DFT results

Within GFN1-xTB (tight binding), Mo4SSe7 (Pm) (+1% uniaxial strain along [100]) (remark: doubtful: it relaxed to a cell whose proportions differ from the given one's by over 8%) is found to have a mean electron effective mass of 0.99 electron masses.
Within SCAN, CaTlInN2 (Cm) is found to have a calculated smallest direct gap of 0.633 eV.
MgLa2O4 (I4/mmm) (+1.6% biaxial strain in the (001) plane, other dimensions held) was studied in PBE, where its mean electron effective mass equals 0.66 electron masses.
willemite-II Si3N4 (+3% biaxial strain in the (001) plane) was studied in HSE06@PBE, where its calculated band gap equals 5.20 eV. When unstrained Si3N4 (amorphous) is measured, the band gap is 5.0 eV (approximate value).
ZrVMn (Imma) was studied in r²SCAN (remark: doubtful: it includes the strain energy of another functional's geometry), where its formation energy equals -0.03 eV per atom.
Sr2ZrSnO6 (Pmm2) was studied in PBE, where its formation energy equals -2.74 eV per atom.
Within PBEsol, Ta2CoCu (P4/mmm) is found to have a density of 14.38 g/cm³, a mean distance to the nearest neighbour of 2.688 Å, a lattice constant a of 3.870 Å, a lattice constant c of 3.733 Å and a mean distance from the Ta site to its 8 nearest neighbours of 2.688 Å.
Within PBE, MnCo3 (Pm-3m) (on the lattice of IrCo3) is found to have a net magnetic moment of 1.82 μB per atom. Experiment gives unstrained Co0.75Mn0.25 (alloy, Fm-3m) a saturation moment per atom of 0.5 μB (magnetisation).
W2MoO9 (Cmmm) was studied in PBE, where its formation energy equals -2.11 eV per atom.
Within MACE-MPA-0 (machine-learned potential), HgZnSeTe (R3m) is found to have a formation energy of -0.17 eV per atom.
B20 RuSi was studied in PBE, where its volume equals 13.3 Å³ per atom.
β-NaFeO2-type MgSiN2 (+1% biaxial strain in the (010) plane) was studied in PBE, where its longest distance from N to its first shell of neighbours equals 1.778 Å and its strain normal to the (010) plane equals -0.793 %.
Within r²SCAN, Y2Sc2AlInN6 (P2/m) is found to have a lattice constant a of 5.677 Å, a lattice constant b of 3.296 Å, a lattice constant c of 7.912 Å, a density of 5.537 g/cm³, a mean distance to the nearest neighbour of 2.265 Å and a β of the conventional cell of 90.28 °.
Within PBEsol, Mg2ZnS3 (P-3m1) is found to have a density of 3.450 g/cm³, a mean distance to the nearest neighbour of 2.552 Å, a lattice constant a of 3.628 Å, a lattice constant c of 8.872 Å and a mean distance from the S site to its 6 nearest neighbours of 2.564 Å.
WReS3Se (P3m1) was studied in MACE-MPA-0 (machine-learned potential) (remark: doubtful: it includes the strain energy of another functional's geometry), where its formation energy equals -0.46 eV per atom.
Within rev-vdW-DF2, HfSSe (P3m1) (+1.5% biaxial strain in the (0001) plane) is found to have a volume of 24.1 Å³ per atom.
Within PBEsol, Ge3STe2 (P-3m1) (remark: doubtful: the gap is so narrow that the bands may be inverted) is found to have a mean electron effective mass of 0.10 electron masses.
Within rev-vdW-DF2, Cs2GeSnBr2Cl4 (I4/mmm) is found to have a formation energy of -1.54 eV per atom.
Zn2PI (P-6m2) (at 0.5 GPa) was studied in revPBE, where its volume equals 22.3 Å³ per atom.
YGa3N4 (Pmmm) was studied in PBEsol, where its volume equals 10.8 Å³ per atom.
WRuO4 (Cmmm) (-2% biaxial strain in the (010) plane) was studied in PBEsol, where its density of states within about 0.2 eV of the Fermi level equals 0.428 states/eV per atom, its energy relative to the unstrained cell equals 19.94 meV/atom and its mean in-plane stress, positive in tension equals -15.44 GPa.
In2GaAlP4 (Cm) was studied in r²SCAN, where its lattice constant a equals 13.30 Å, its lattice constant b equals 4.010 Å, its lattice constant c equals 6.975 Å, its density equals 4.079 g/cm³, its mean distance to the nearest neighbour equals 2.412 Å and its β of the conventional cell equals 99.89 °.
Sn2HfZrO6 (Fm-3m) was studied in PBEsol, where its density equals 7.200 g/cm³, its mean distance to the nearest neighbour equals 2.221 Å, its lattice constant a equals 8.225 Å and its mean distance from the Sn site to its 12 nearest neighbours equals 2.908 Å.
Ag2WO4 (Fd-3m) (on the lattice of Na2WO4) was studied in LDA+U, where its calculated smallest direct gap equals 1.398 eV. As measured, unstrained Ag2WO4 (Fd-3m) has a band gap of 3.21 eV (powder, diffuse reflectance).
WMo3C4 (P63/mmc) was studied in PBEsol, where its volume equals 10.3 Å³ per atom.
In3Ag5O4 (P2) was studied in vdW-DF-cx (remark: doubtful: it includes the strain energy of another functional's geometry), where its formation energy equals -0.30 eV per atom.
Within rev-vdW-DF2, Mg2SnGeO4 (Cm) (remark: doubtful: the result may have an error that comes from the set-up or the analysis) is found to have a mean electron effective mass of 1.73 electron masses.
Mo4SSeTe6 (Pm) was studied in GLLB-SC, where its mean electron effective mass equals 0.79 electron masses.
Within CHGNet 0.3.0 (machine-learned potential), ZnMn2Te4 (Fd-3m) is found to have a volume of 27.8 Å³ per atom.
Within PET-MAD-S 1.6 (machine-learned potential), In3GaNSb3 (Pmm2) is found to have a volume of 27.5 Å³ per atom.
SnGeN2 (Ima2) was studied in GW (G0W0@PBE), where its calculated smallest direct gap equals 2.210 eV.
Within PBE+U, LuV4Cr3O12 (C2/m) is found to have a lattice constant a of 10.55 Å, a lattice constant b of 7.478 Å, a lattice constant c of 7.500 Å and a β of the conventional cell of 134.3 °.